{"compound": "tetragonal Zr₂Co₂Sn", "space_group": "P4/mbm", "system": "under uniaxial strain of -1.5% in the [001] direction", "method": "r2SCAN", "⟨ε⊥⟩ [%]": 0.550}
{"compound": "triclinic FeVAs₂O₈F₂", "space_group": "P1̄", "method": "PET-OMat-S (machine-learned potential)", "VRH shear modulus G [GPa]": 39.09, "E_VRH [GPa]": 93.36, "Poisson's ratio (Hill)": 0.194, "longitudinal acoustic velocity (polycrystalline average) [km/s]": 5.208, "transverse acoustic velocity vT in polycrystalline form [km/s]": 3.208, "Debye temperature from elastic constants [K]": 445.9}
{"compound": "orthorhombic Cu₂CdSiSe₂Te₂", "space_group": "Fmm2", "method": "PBEsol", "V/N [Å³ per atom]": 25}
{"compound": "cubic ordered Zr₀.₇₅Ti₀.₂₅O₂", "space_group": "P4̄3m", "method": "r²SCAN-L", "remark": "doubtful", "average electron effective mass [m0]": 2.87}
{"compound": "trigonal Ti₂Pt₃S₅Se₅", "space_group": "P3m1", "method": "r²SCAN+D3(BJ)", "a [Å]": 3.574, "c-axis length [Å]": 27.64, "density [g cm⁻³]": 6.713, "average distance from each atom to its closest neighbor [Å]": 2.463}
{"compound": "rhombohedral NiCo₄Ge₂", "space_group": "R3̄m", "system": "ε_biax = -0.75% in the (0001) plane", "method": "PBEsol", "V/N [Å³ per atom]": 12}
{"compound": "monoclinic LuTaSe₄", "space_group": "P2/c", "method": "PET-OMat-S (machine-learned potential)", "V/N [Å³ per atom]": 25}
{"compound": "Ti3Ag3Pd2", "space_group": "R-3m", "method": "r2SCAN", "enthalpy of formation [eV per atom]": -0.1}
{"compound": "trigonal Fe₃Cu₂", "space_group": "P3̄m1", "method": "EAM (force field)", "K0 [GPa]": 133}
{"compound": "orthorhombic Zr₄Ti₂TaBi", "space_group": "Amm2", "method": "vdW-DF", "electronic DOS in a window of about ±0.2 eV centered on the Fermi energy [states/eV per atom]": 1.204}
{"compound": "tetragonal CaZr₂Pt₃", "space_group": "P4/mmm", "method": "PBEsol", "enthalpy of formation [eV per atom]": -0.9}
{"compound": "tetragonal Ti₄O₅", "space_group": "I4/m", "method": "r2SCAN", "electronic DOS in a window of about ±0.2 eV centered on the Fermi energy [states/eV per atom]": 0.427}
{"compound": "orthorhombic FeCuSi", "space_group": "Cmcm", "method": "PBEsol", "a [Å]": 3.934, "unit cell dimension b [Å]": 6.814, "c-axis length [Å]": 4.976, "density [g cm⁻³]": 7.345, "average distance from each atom to its closest neighbor [Å]": 2.342}
{"compound": "orthorhombic Sr₇In₃O₂", "space_group": "Cmmm", "method": "PBEsol", "enthalpy of formation [eV per atom]": -1.2}
{"compound": "AuInTe2", "space_group": "I-42d", "method": "PBEsol", "enthalpy of formation [eV per atom]": -0.2}
{"compound": "orthorhombic Ga₄N₃P", "space_group": "Amm2", "method": "r2SCAN", "density [g cm⁻³]": 5.421, "average distance from each atom to its closest neighbor [Å]": 2.014, "a [Å]": 3.359, "unit cell dimension b [Å]": 6.758, "c-axis length [Å]": 9.497}
{"compound": "orthorhombic Ga₂AlB₂N₅", "space_group": "Imm2", "system": "sheared by +5.4% between the [010] and [001] axes", "method": "TM", "remark": "doubtful", "average electron effective mass [m0]": 0.43}
{"compound": "trigonal HfSn₂S₄Se₂", "space_group": "P3̄m1", "method": "TASK", "directional harmonic mean hole mass ⟨1/mh*⟩⁻¹ [m0]": 0.561, "median optical transition energy E_med [eV]": 6.257}
{"compound": "hexagonal NaNbTe₂", "space_group": "P6̄m2", "method": "r2SCAN", "average electron effective mass [m0]": 0.50}
{"compound": "rhombohedral B₇As₃Sb₄", "space_group": "R3", "system": "-3.6% biaxial strain in (0001), no Poisson relaxation", "method": "r2SCAN", "directional harmonic mean hole mass ⟨1/mh*⟩⁻¹ [m0]": 0.229, "average in-plane stress (σxx + σyy)/2 (tensile > 0) [GPa]": -13.68}
{"compound": "KCO2H", "space_group": "Cmcm", "method": "HSE06", "V/N [Å³ per atom]": 14}
{"compound": "KAlSe2", "space_group": "I4/mcm", "system": "+2.4% biaxial strain in the (001) plane", "method": "MACE-MPA-0 (machine-learned potential)", "V/N [Å³ per atom]": 28}
{"compound": "monoclinic C₂H₆Zn", "space_group": "P2₁/c", "system": "under 2 GPa pressure", "method": "LDA", "theoretical min. direct gap [eV]": 4.343}
{"compound": "tetragonal TiCo₂Ni", "space_group": "I4̄m2", "method": "GAM", "remark": "doubtful", "enthalpy of formation [eV per atom]": -0.1}
{"compound": "rhombohedral Ta₂NbMo₃", "space_group": "R3̄m", "method": "LDA (VWN)+SOC", "electronic DOS in a window of about ±0.2 eV centered on the Fermi energy [states/eV per atom]": 0.831}
{"compound": "AgCu2TiSe4", "space_group": "I-42m", "method": "SevenNet-l3i5 (machine-learned potential)", "enthalpy of formation [eV per atom]": -0.5}
{"compound": "hexagonal manganese monogermanide (MnGe)", "space_group": "P6/mmm", "system": "FM state", "method": "HSE06", "theoretical bandgap energy [eV]": 0.0, "measured": "MnGe (P213): band gap 0 eV (a metal, no gap)"}
{"compound": "monoclinic Hf₄CoSe₈", "space_group": "C2/m", "method": "HSE06", "electronic DOS in a window of about ±0.4 eV centered on the Fermi energy [states/eV per atom]": 0.243, "spin polarization P close to the Fermi level [%]": 1.79, "largest local magnetic moment (spin contribution) [μ_B]": 1.994}
{"compound": "SrInAlF6", "space_group": "P312", "method": "PBEsol", "elastic stiffness constant C13 [GPa]": 19.00, "elastic stiffness constant C33 [GPa]": 26.10, "elastic stiffness constant C44 [GPa]": 7.30, "Poisson's ratio (Hill)": 0.415, "longitudinal acoustic velocity (polycrystalline average) [km/s]": 3.331, "transverse acoustic velocity vT in polycrystalline form [km/s]": 1.272}
{"compound": "monoclinic MnBGe", "space_group": "P2₁/m", "method": "PET-OMat-S (machine-learned potential)", "K0 [GPa]": 163}
{"compound": "monoclinic Zr₂S₃", "space_group": "C2/m", "system": "under uniaxial strain of -1.5% in the [100] direction", "method": "r2SCAN", "longest Zr bond length in the first coordination shell [Å]": 2.633, "⟨ε⊥⟩ [%]": 0.406}
{"compound": "Mn5Co", "space_group": "P-62m", "system": "+1.5% shear strain between [0001] and [11-20]", "method": "MACE-MPA-0 (machine-learned potential)", "strain energy [meV per atom]": 0.416, "shear stress τ [GPa]": 0.836}